{"formula": "Zr6IrBiSb", "sg": "P-62c", "xc": "r2SCAN meta-GGA", "heat of formation [eV atom⁻¹]": -0.7}
{"formula": "Ga₂Co₄Y₂La", "sg": "#12", "case": "+0.75% [001] uniaxial strain", "xc": "r2SCAN meta-GGA", "total magnetic moment per atom [Bohr magnetons per atom]": 0.6}
{"formula": "GaSbSe", "sg": "Cm", "case": "at 1 GPa", "xc": "r2SCAN+rVV10", "longest center-to-vertex distance in the Se coordination polyhedron [Å]": 2.478, "ΔV/V [%]": -3.719}
{"formula": "Pb6CdSe7", "sg": "I4/mmm", "xc": "r2SCAN meta-GGA", "hole effective mass mh* harmonically averaged over directions [mₑ]": 0.211}
{"formula": "NpCs₂Br₆", "sg": "#225", "xc": "mTASK", "remark": "not the ground state", "largest atomic spin magnetic moment [Bohr magnetons]": 3.450}
{"formula": "C₁₆H₈Br₈GaS₄Se₈", "sg": "#15", "case": "-0.5% [001] uniaxial strain", "measured": "unstrained C16H8Br8GaS4Se8 (C2/c): volume 19.03 Å³/atom (293 K, diffraction)", "xc": "r2SCAN+D3(BJ)", "average volume per atom [Å³ per atom]": 19}
{"formula": "Ag2PbS3", "sg": "Cc", "xc": "DFT (PBEsol)", "calculated electronic band gap [eV]": 0.0}
{"formula": "TlBa₂O₃F", "sg": "#129", "xc": "HSE06 hybrid DFT", "average volume per atom [Å³ per atom]": 18}